First-principles data

formula  space group  system  expt.  theory  remark  electron affinity (EA) [eV]
CuPt-ordered Ga2PAs  R3m  (11-20) surface, 7.8 Å film  -  PBE0@PBE  -  3.47
SiO₂ (silica)  I4̄  (110) face, thickness t = 12.5 Å  SiO2 (amorphous): electron affinity = 0.9 eV (298 K)  DFT-r2SCAN  -  4.16
GeSi5  P3m1  (11-20) surface, 7.8 Å film, hydrogen-capped  -  revTPSS  -  3.57
(110) N₂ScY surface  P4/mmm  thickness t = 7.0 Å  -  AM05  -  2.76
(110) B1 rubidium bromide surface  -  thickness t = 14.5 Å  -  DFT-HSE06  -  1.35
(112̄0) ordered In₀.₆Ga₀.₄P₀.₆As₀.₄ surface  R3m  thickness t = 4.1 Å  -  r2SCAN+D3(BJ)  -  3.59
As₂S₃ (arsenic trisulfide)  P1̄  two-dimensional crystal, 1-layer-thick film  -  r2SCAN+D3(BJ)  -  3.44
ordered In₀.₅Ga₀.₅S  R3m  two-dimensional crystal, thickness of 3 layers  -  HSE06@PBE  doubtful  4.76
Ga2TeSe  R3m  sheet, 3 layers  -  r2SCAN+D3(BJ)  doubtful  3.65
MoSTe  -  two-dimensional crystal  -  DFT-r2SCAN  doubtful  4.07
(100) HfO₄Sn surface  Cmmm  thickness t = 10.2 Å  -  HSE06@PBE  -  5.69
rhombohedral tungsten disulfide  -  two-dimensional crystal, thickness of 2 layers  -  DFT-r2SCAN  doubtful  3.96
(112̄0) As₂CaCd₂ surface  P3̄m1  thickness t = 4.4 Å  -  DFT-HSE06  -  3.31
WSSe  C2/m  sheet, 2 layers  -  rev-vdW-DF2  -  3.97
InSe (indium monoselenide)  R3m  two-dimensional crystal, thickness of 3 layers  InSe (layered, R3m): electron affinity = 4.45 eV (few layers)  PBE+D3(BJ)  -  4.65
ZrTe₅ (zirconium pentatelluride)  Cmcm  two-dimensional crystal, thickness of 2 layers  -  PBE+D3(BJ)  doubtful: the k-points may have missed a band edge, or a crossing of bands  4.36
(112̄0) CuPt-ordered Ga₀.₅Al₀.₅As surface  -  thickness t = 10.1 Å  -  DFT-r2SCAN  -  4.29
(001) ordered Hf₀.₅Zr₀.₅O₂ surface  P2₁/c  thickness t = 8.1 Å  -  HSE06@PBE  -  2.48
(101̄0) hexagonal-diamond germanium surface  -  10.4-Å-thick slab passivated with hydrogen  -  DFT-PBEsol  -  3.63
1T-HfSe2  P-3m1  sheet, 2 layers  -  DFT (LDA)  -  5.33
In3GaAs4  Cm  (010) surface, 10.6 Å film  -  vdW-DF-cx  -  4.00
CaCdH₄O₄  P2/m  two-dimensional crystal, thickness of 2 layers  -  PBE+D3(BJ)  -  1.80
ordered W₀.₅Mo₀.₅O₃  Amm2  two-dimensional crystal, thickness of 2 layers  -  r2SCAN+rVV10  doubtful: the smearing may have much effect on the result  8.99
In3Ga2P4As  R3m  (11-20) surface, 4.1 Å film  -  DFT-PBE  -  3.60